Ba2YCu3O7 (yttrium barium copper oxide) (space group Pmmm, no. 47) by r2SCAN → local spin moment on Cu 0.41 Bohr magnetons
triclinic copper tungstate by PBE+U → local spin moment on Cu 0.57 Bohr magnetons; vs expt.: ordered moment = 0.67 μB (for Cu)